Simulation summary

DFT-r2SCAN predicts that AgCd2AlSe4 (space group Pmn21) has a bulk elastic modulus of 54 GPa.

DFT-HSE06 predicts that Ca2TiSnSi2O10 (space group P-1) has a formation energy of -2.88 eV per atom.

DFT-r2SCAN gives LaTe2 (space group Pma2) a cell volume per atom of 32.6 A^3/atom. Experiment gives LaTe2 (P4/nmm) a volume of 31.74 Å³/atom (diffraction).

DFT-r2SCAN predicts that HfTi2N2 (space group R-3m) has a formation energy of -1.62 eV per atom.

DFT-r2SCAN gives Ir3B2 (space group Fdd2) a bulk elastic modulus of 296 GPa.

DFT-r2SCAN gives a (01-18) slab of ZnAlSbTe (space group P3m1) (remark: may be polar) a specific surface energy of 0.51 J/m^2.

DFT-HSE06 gives GdTiTaO6 (space group P312) a theoretical direct band gap of 5.17 eV, a D_calc of 7.00 g/cc and an energy relative to competing phases of 25 meV per atom.

DFT-r2SCAN gives YInSe2 (space group R-3m) a cell volume per atom of 28.6 A^3/atom.